## WV<sub>4</sub> (R-3m), (10-11) face, 10.6 Å thin film
hybrid DFT (HSE06) results
calculated band gap: 0.00 eV

## SrCaCu2P2 (P-3m1), (11-20) surface, 6.0 Å film
hybrid DFT (HSE06) results
calculated band gap: 1.12 eV

## Ca<sub>3</sub>BaGe<sub>2</sub> (Pmc2<sub>1</sub>), (110) face, 8.6 Å thin film
r²SCAN+D3(BJ) results
calculated band gap: 0.40 eV

## CaPtAuAl2 (Fmm2)
DFT (PBEsol) results
calculated band gap: 0.00 eV

## Ba2PtSi (R3m)
r²SCAN+SOC results
calculated band gap: 0.00 eV

## Sn<sub>2</sub>AgPd (P-3m1), (10-10) face, 10.8 Å thin film
hybrid DFT (HSE06) results
calculated band gap: 0.00 eV

## Ru<sub>5</sub>Ti<sub>4</sub>Ge (P4/mmm)
HISS results
calculated band gap: 0.00 eV

## AgFeSc<sub>2</sub> (P4/mmm), (110) face, 6.6 Å thin film
HISS+SOC results
remark: doubtful
calculated band gap: 0.00 eV

## NaCl-type uranium nitride
PBEsol+SOC results
calculated band gap: 0.00 eV
experimental value: band gap = 0 eV (a metal, no gap)

## WYN<sub>3</sub> (Cmcm), (001) face, 6.0 Å thin film
r²SCAN+rVV10+SOC results
calculated band gap: 2.39 eV

## Ti<sub>8</sub>HfNi<sub>9</sub> (P31m)
DFT (PBEsol) results
calculated band gap: 0.00 eV

## PtCo<sub>2</sub>Fe (P4mm), (110) face, 3.7 Å thin film
hybrid DFT (HSE06) results
calculated band gap: 0.00 eV

## Sc<sub>3</sub>YMg<sub>3</sub>, (0001) thin film, thickness ≈ 13 Å, indices referred to the ordered cell
hybrid DFT (HSE06) results
calculated band gap: 0.00 eV

## Ga<sub>2</sub>Ir<sub>2</sub>La (P4/nmm), (100) face, 4.3 Å thin film
MS-PBEl results
calculated band gap: 0.00 eV

## Sn<sub>4</sub>ZnCo<sub>2</sub> (R-3m)
HISS results
calculated band gap: 0.00 eV

## Co3Pt4Cu (P4/mmm)
hybrid DFT (HSE06) results
calculated band gap: 0.00 eV

## SnAg (I4/m)
GAM results
calculated band gap: 0.00 eV

## GaIn<sub>2</sub>Te<sub>2</sub>Se (Imm2), (100) face, 6.3 Å thin film
hybrid DFT (HSE06) results
calculated band gap: 0.00 eV

## ZnCuPd<sub>3</sub> (Cmcm), (001) face, 4.0 Å thin film
HISS results
calculated band gap: 0.00 eV

## CaY3 (P-6m2), (11-20) surface, 7.2 Å film
DFT (LDA) results
calculated band gap: 0.00 eV

## MnP-type palladium monogermanide, (110) face, 6.1 Å thin film
r²SCAN+SOC results
calculated band gap: 0.00 eV

## CuAuPd<sub>4</sub>, (110) thin film, ca. 12 Å thick, outermost gold exchanged for cadmium
hybrid DFT (HSE06) results
calculated band gap: 0.00 eV

## Ga<sub>3</sub>AlP<sub>2</sub>As<sub>2</sub> (P-1)
DFT (r2SCAN) results
calculated band gap: 0.70 eV

## AuCuRb<sub>2</sub>Cl<sub>6</sub> (I4/mmm), (100) face, 14.0 Å thin film
N12-SX results
calculated band gap: 1.61 eV

## CuIrZr (Cmcm)
DFT (PBEsol) results
calculated band gap: 0.00 eV

## Ni<sub>2</sub>SeTe<sub>2</sub> (P-1), (001) face, 19.9 Å thin film
hybrid DFT (HSE06) results
calculated band gap: 0.00 eV

## PdNaKSe<sub>2</sub> (Cmc2<sub>1</sub>), (110) face, 10.7 Å thin film
DFT (r2SCAN) results
remark: doubtful: the gap is so narrow that the bands may be crossed or inverted
calculated band gap: 0.11 eV

## BiCa<sub>2</sub>As (P4/mmm), (110) face, 5.0 Å thin film
hybrid DFT (HSE06) results
calculated band gap: 0.00 eV

## NiPt<sub>2</sub>Si<sub>4</sub> (R-3m), (11-20) face, 9.4 Å thin film
HSE12s results
calculated band gap: 0.00 eV

## PdZrSc<sub>2</sub> (P4/mmm), (110) face, 11.6 Å thin film
r²SCAN+SOC results
calculated band gap: 0.00 eV

## NbRuO<sub>4</sub> (I4<sub>1</sub>md)
DFT (r2SCAN) results
calculated band gap: 0.00 eV

## KInSe (Cmcm)
hybrid DFT (HSE06) results
calculated band gap: 0.57 eV